DFT results

We ran r²SCAN on MoN [P63/mmc] and found that its ZPE-induced relative change in equilibrium volume is 0.61 % of volume, its volume V at T = 300 K is 10.09 A^3/atom, its ρ(300 K) is 9.05 g/cm3, its B_static is 369 GPa, its volumetric elastic modulus at 0 K is 360 GPa and its volumetric elastic modulus at 300 K is 355 GPa. In experiments on MoN (P63mc), the volume is 10.01 Å³/atom (diffraction). In experiments on MoN (phase not stated), the density is 9180 kg/m³. In experiments on MoN (δ, hexagonal), the bulk modulus is 345 GPa.
When free carriers (electrons) in tetragonal RuNdAsO [P4/nmm] is calculated with HSE, the Seebeck coefficient at 300 K and a carrier concentration of 1e+18 cm⁻³ is 1 μV K⁻¹, the Seebeck coefficient at 300 K and a carrier concentration of 1e+19 cm⁻³ is 1 μV K⁻¹, the Seebeck coefficient at 300 K and a carrier concentration of 1e+20 cm⁻³ is 1 μV K⁻¹ and the Seebeck coefficient at 300 K and a carrier concentration of 1e+21 cm⁻³ is 3 μV K⁻¹.